Calculated properties

Rh4Zn3Sb [I4/mmm], (100) surface, 8.6 Å film; PBEsol; density of states within about 0.2 eV of the Fermi level: 0.494 states/eV per atom
cubic GeLiLuPd [F4̄3m], Ca incorporated on the Lu sublattice, 1/8 substitution; r2SCAN; lattice constant a: 6.418 Å; mean distance from the doped site to its 8 nearest neighbours: 2.790 Å; change in volume per atom: 0.941 %
hexagonal Ca₅Ir₃O₃S₉ [P6̄2m]; HSE06; computed band gap: 0.00 eV
rhombohedral Mg₂MoO₆W [R3], N incorporated on the O sublattice (site 2 of 2), 1/24 substitution; r2SCAN; lattice constant a: 5.176 Å; lattice constant c: 14.08 Å; mean distance from the doped site to its 4 nearest neighbours: 2.074 Å; change in volume per atom: 0.117 %
OsSbTa, film, in (110) orientation,, thickness: approx. 13 Å, indexing: ordered cell, substitution: As for outermost Sb; r2SCAN; work function: 4.17 eV
cubic AuCaSnY(1 1 0) surface [F4̄3m], 7.8 Å thick film; mBEEF (remark: doubtful: it includes the strain energy of another functional's geometry); surface energy: 0.70 J/m²
hexagonal La₂P₂PtRh [P6̄m2]; r²SCAN+D3(BJ); volume: 20.6 Å³ per atom
bcc tungsten; PBEsol; volume: 15.7 Å³ per atom; vs observed: volume 15.85 Å³/atom (298 K, diffraction)